Calculated properties

## Rh2SrZn2 (100) (I4/mmm, #139), 6.4 Å film
PBEsol+DMFT results
largest persistent d-electron local moment in the paramagnet: 0.150 μ_B
largest instantaneous d-electron local moment: 1.040 μ_B
mass enhancement factor: 1.174

## 4H-tin(IV) sulfide
rVV10 results
calculated maximum bandgap in the neighbourhood of the Fermi energy: 0.847 eV
calculated E_gap (HOMO-LUMO): 0.847 eV
lab value: band gap 2.22 eV (4-layer polytype, optical absorption)

## AlAs3In3P (Pm, #6), aluminum-site lead, 1 in 4
r²SCAN results
remark: doubtful
energy of substitution: 1.7 eV

## Ag2In2SSe3 (C2, #5)
LDA results
remark: doubtful: it includes the strain energy of another functional's geometry
E_form: -0.4 eV per atom

## AlHSiSr (P3m1, #156)
MACE-MPA-0 (machine-learned potential) results
mean atomic volume: 19 Å3/atom

## Ba3In2O5Se (P4/mmm, #123), neutral copper interstitial, 33-atom cell, from the pure elements
HSE results
remark: doubtful: it includes the strain energy of another functional's geometry
formation energy E_f: 2.5 eV

## Cl2PtTe, neutral tellurium-on-platinum antisite in a sheet, 32-atom cell
HISS results
conduction band minimum below the vacuum level: 5.1 eV

## Al3Ca4GaO10 (Cm, #8)
MACE-MPA-0+D3(BJ) (machine-learned potential) results
polycrystalline shear modulus in the Voigt-Reuss-Hill approximation: 78.72 GPa
Hill Young's modulus EH: 200.3 GPa
ω_max(Γ) of the simulation cell: 796.2 cm-1
mixing energy relative to Ca2Ga2O5 and Ca2Al2O5 in the Ima2 structure: -4.956 meV atom⁻¹
Poisson's ratio (Voigt–Reuss–Hill average): 0.272
speed of sound (longitudinal, polycrystalline): 8.165 km s⁻¹

## CN6Ti7 (C2/m, #12), neutral vacancy on the nitrogen sublattice (site 1 of 3), 42-atom cell
LDA results
DOS within ~0.4 eV of EF: 0.399 states/eV per atom

## tellurium (Pm-3m, #221), indium substitutional, 1 in 64
GGA-PBEsol results
remark: doubtful
energy of substitution: -0.5 eV

## BaLa2O4 (Fd-3m, #227), lanthanum-site yttrium, 1 in 8
r²SCAN results
remark: doubtful: it includes the strain energy of another functional's geometry
energy of substitution: -0.4 eV

## Rh5Sr2Zn5 (Pmmm, #47), neutral boron interstitial, 24-atom cell
GGA-PBEsol results
DOS within ~0.4 eV of EF: 0.550 states/eV per atom

## BaCuNiO5Y (P4mm, #99), neutral vacancy on the copper sublattice, 36-atom cell, from the pure elements
GGA-PBEsol results
remark: doubtful
formation energy E_f: 1.7 eV

## NbSiY (100) (P4/nmm, #129), 13.9 Å film
r²SCAN+SOC results
vacuum work function: 3.7 eV

## gurimite (barium orthovanadate), barium-site strontium (10-fold site), 16.7% Sr
HSE results
a: 5.777 Å
c-axis length: 21.04 Å
mean distance between the dopant and its 10 nearest neighbours: 2.833 Å
change in average atomic volume: -1.978 %

## As2Ca4CdMgP2 (Cm, #8)
PET-MAD-S 1.6 (machine-learned potential) results
polycrystalline shear modulus in the Voigt-Reuss-Hill approximation: 33.32 GPa
Hill Young's modulus EH: 81.52 GPa
ω_max(Γ) of the simulation cell: 352.2 cm-1
mixing energy relative to Ca2MgPAs and Ca2CdPAs in the Cmc21 structure: -0.337 meV atom⁻¹
Poisson's ratio (Voigt–Reuss–Hill average): 0.223
speed of sound (longitudinal, polycrystalline): 5.207 km s⁻¹

## Ge3Si2Sn (Pm, #6), neutral vacancy on the tin sublattice (site 1 of 2), 24-atom cell, from the pure elements
GGA-PBEsol results
formation energy E_f: 2.1 eV

## Al2NP (110) (Pmc21, #26), 15.1 Å film
HISS results
calculated band gap: 2.7 eV

## AlN7Sc6 (Immm, #71), scandium-site hafnium (site 2 of 3), 8.33% Hf
r²SCAN results
a: 3.133 Å
length of lattice vector b: 4.474 Å
c-axis length: 21.94 Å
mean distance between the dopant and its 6 nearest neighbours: 2.216 Å
change in average atomic volume: 0.081 %

## AgAu (001) (Pmma, #51), 20.0 Å film
r²SCAN+rVV10+SOC results
remark: doubtful: it includes the strain energy of another functional's geometry
specific surface energy: 1.3 J/m2

## 4Hb-tantalum diselenide, selenium-site bromine (site 2 of 2), 1 in 32
HSE06+D3(BJ) results
remark: doubtful: the cells may differ in a second way, such as a distortion that only some of them made, so their differences needn't come from the stated change
DOS within ~0.4 eV of EF: 0.368 states/eV per atom

## Hf3AlCN (P-3m1), Si substituting for C, 1 in 8
HSE results
remark: doubtful: it includes the strain energy of another functional's geometry
energy of substitution: 3.8 eV

## Mg2NiTe3 (P6322, #182)
GGA-PBEsol results
remark: not the ground state; doubtful
E_form: -0.4 eV per atom

## ScGeTaO6 (P42nm), (100) surface, 4.6 Å film
r²SCAN+D3(BJ) results
valence band maximum below the vacuum level: 8.1 eV